First-principles data

When orthorhombic WRu3 [Pmmm] is calculated with PET-OMat-S (machine-learned potential), the B_0 is 287 GPa.
When tetragonal potassium azide [P4/mmm] is calculated with PET-OMAD-S (machine-learned potential), the B_0 is 23 GPa. In experiments on KN3 (I4/mcm), the bulk modulus is 18.6 GPa (powder, X-ray equation of state).
When tetragonal KLi2BN2 [I4/mmm] is calculated with PET-MAD-S 1.6 (machine-learned potential), the B_0 is 61 GPa.
We ran DFT (PBEsol) on trigonal Ga6PN5 [P31m] and found that its B_0 is 161 GPa.
We ran DFT (PBE) on face-centered cubic platinum and found that its B_0 is 246 GPa. Measurements on Pt (Fm-3m) find a bulk modulus of 277 GPa (isothermal).
When tetragonal Sr5Ag4Al [P4/mmm] is calculated with SevenNet-l3i5 (machine-learned potential), the B_0 is 24 GPa.
When hexagonal BaBe3O4 [P-62c] is calculated with DFT (PBE), the B_0 is 132 GPa.
When tetragonal Cs2AuAsI6 [P4/mmm] is calculated with MACE-MPA-0 (machine-learned potential), the B_0 is 16 GPa.
We ran PET-MAD-S 1.6 (machine-learned potential) on face-centered cubic hafnium metal and found that its B_0 is 76 GPa. Experiment gives Hf (P63/mmc) a bulk modulus of 108.85 GPa (298 K).
We ran PET-OMAD-S (machine-learned potential) on trigonal K2PdC2 [P-3m1] (on the lattice of Rb2PdC2) and found that its B_0 is 26 GPa.
We ran DFT (PBE) on trigonal cesium hexafluorotitanate(IV) [P-3m1] and found that its B_0 is 18 GPa.
We ran MEAM (force field) on hcp nickel and found that its B_0 is 187 GPa. Experimentally, Ni (Fm-3m) has a bulk modulus of 190 GPa (adiabatic).